DFT-LDA predicts that a (11-20)-oriented ordered TiPtGe0.5Si0.5 surface (R3m, No. 160) (4.2 Å thick film) (remark: doubtful: it includes the strain energy of another functional's geometry) has a γ_surf of 2.31 J m⁻².

DFT-LDA gives a neutral aluminum-on-zinc antisite in gahnite (ZnAl2O4) (28-atom host supercell) a calculated largest spacing between adjacent energy levels near the Fermi level of 4.203 eV and a calculated E_gap (HOMO-LUMO) of 0.000 eV.

PBEsol+D3(BJ) gives a lead substitutional on aluminum in ordered In0.5GaAl0.5O3 (R3, No. 146) (1 out of 4) a total spin magnetic moment of the cell of 0.926 μB and a max. atomic spin moment ms of 0.206 μB.

DFT-LDA gives a sheet of SnPtS4 an ionization potential (IP) of 6.27 eV.

GGA-PBEsol gives EuAgAs (P63/mmc) (remark: doubtful) a DOS near EF (about ±0.4 eV) of 0.164 states/eV per atom and a near-EF spin polarization of 82.10 %.

GGA-PBEsol predicts that Mn2CoCuSb2 (P-4m2, No. 115) has an a-axis length of 4.122 Å, a unit-cell edge length c of 5.922 Å, a crystallographic density Dx of 7.853 g/cm^3, an avg. NN distance rNN of 2.514 Å and an avg. distance from Co to its 8 NNs of 2.502 Å.

GGA-PBEsol gives Al3Ga3As4P2 (Cm, No. 8) a conduction-band effective mass of 0.14 mₑ.

MACE-MPA-0 (machine-learned potential) predicts that the (010) surface of IrPd3 (P21/m) (5.8 Å film) has a γ_surf of 1.86 J m⁻².

r2SCAN meta-GGA predicts that a tantalum substitutional on niobium in NbSi2 (P3112, No. 151) (1 out of 9) has a DOS near EF (about ±0.4 eV) of 0.298 states/eV per atom.

GGA-PBEsol predicts that the (010) surface of IrNiGaBi (Pmn21) (10.5 Å film) has a DOS near EF (about ±0.2 eV) of 0.661 states/eV per atom.

r2SCAN+D4 gives the (11-20) surface of Ga2O3 (R-3) (7.6 Å film) an ionization potential (IP) of 7.98 eV.

GGA-PBE predicts that the (101) surface of ε-TiH2 (I4/mmm) (7.6 Å film) has a work function φ of 4.12 eV.

GGA-PBEsol predicts that the (001) surface of rock-salt PbS (Fm-3m) (17.5 Å film) has a calculated electronic band gap of 0.79 eV. In the lab, bulk PbS (Fm-3m) shows a band gap of 0.42 eV (300 K).

mBJ predicts that ordered Mg0.75Zn0.25S (Cmmm, No. 65) (remark: doubtful) has a hole eff. mass (directional harmonic avg.) of 0.882 mₑ.

r2SCAN meta-GGA predicts that a mercury substitutional on gallium (site 3 of 5) in ordered GaP0.2As0.8 (Cm, No. 8) (1 out of 15) has an a-axis length of 13.26 Å, a lattice parameter b of 3.979 Å, a unit-cell edge length c of 9.781 Å, an average distance from the dopant site to its 4 nearest neighbors of 2.585 Å and a volume change per atom of 1.315 %.

SevenNet-l3i5+D3(BJ) (machine-learned potential) gives a neutral arsenic-on-aluminum antisite in CuAu-ordered In0.5Al0.5As (+2% biaxial (001) strain, 32-atom supercell, elemental reference states) a formation enthalpy of 1.57 eV.

r2SCAN+D3(BJ) predicts that a two-dimensional (2D) nanosheet of 3R-WS2 (R3m, No. 160) (layer count 2) has a hole eff. mass (directional harmonic avg.) of 0.936 mₑ.

PET-MAD-S 1.6 (machine-learned potential) gives HfTi4VN6 (P3m1, No. 156) a B0 of 254 GPa.

GGA-PBEsol predicts that HfTaSi (Pnma, No. 62) has a volume per atom of 17.2 Å^3/atom.

r2SCAN meta-GGA gives Nb2WTaMo (Amm2, No. 38) a formation energy per atom of -0.09 eV per atom.

DFT-LDA gives an arsenic substitutional on selenium (site 1 of 2) in 3R-MoSe2 (1-in-24 doping, with -0.75% equibiaxial strain parallel to (0001)) a calculated largest spacing between adjacent energy levels near the Fermi level of 0.570 eV and a calculated E_gap (HOMO-LUMO) of 0.000 eV. Measurements on MoSe2 (R3m) find an optical gap of 1.54 eV (nanostructure, 1 layer, photoluminescence).

GGA-PBEsol predicts that a neutral tungsten vacancy in Ta2W2CN (P2/m, No. 10) (24-atom host supercell) has a DOS near EF (about ±0.4 eV) of 0.402 states/eV per atom.

GGA-PBE predicts that a (10-10)-oriented MgS surface (P63mc, No. 186) (3.5 Å thick film) (remark: doubtful) has an extent of the slab's atomic coordinates along the surface normal of 4.923 Å.

r2SCAN meta-GGA gives B2 FeTi a DOS near EF (about ±0.4 eV) of 0.251 states/eV per atom.

GGA-PBE predicts that a (111)-oriented alpha-Fe surface (10.6 Å thick film) has a magnetic moment per atom of 2.38 μB per atom.

r2SCAN meta-GGA gives Zn substituting for In (site 3 of 3) in In3GaAl2N6 (P3m1) (1 in 9) an energy of substitution of 0.68 eV.

revPBE gives a (101)-oriented CsMn2P2 surface (I4/mmm, No. 139) (10.9 Å thick film) a work function φ of 3.43 eV.

GGA-PBE predicts that ordered Sc0.75In0.25N (R-3m, No. 166) has a calculated largest spacing between adjacent energy levels near the Fermi level of 0.645 eV and a calculated E_gap (HOMO-LUMO) of 0.645 eV.

GGA-PBEsol predicts that Bi substituting for Ti in Mg2TiSiO6 (R3) (1 in 4) has an a-axis length of 4.994 Å, a unit-cell edge length c of 13.51 Å, an average distance from the dopant site to its 6 nearest neighbors of 2.208 Å and a volume change per atom of 2.596 %.

GGA-PBE gives a (001)-oriented Zr3CN2 surface (I4/mmm, No. 139) (6.9 Å thick film) a DOS near EF (about ±0.2 eV) of 0.251 states/eV per atom.

PBE+D3(BJ) gives CdSiBi2 (I-42d, No. 122) (remark: doubtful: it includes the strain energy of another functional's geometry) a formation energy per atom of 0.29 eV per atom.

GGA-PBE predicts that a two-dimensional (2D) nanosheet of ordered In0.5Al0.5Se has a highest Gamma-point phonon wavenumber of the calculated cell of 415.1 cm-1.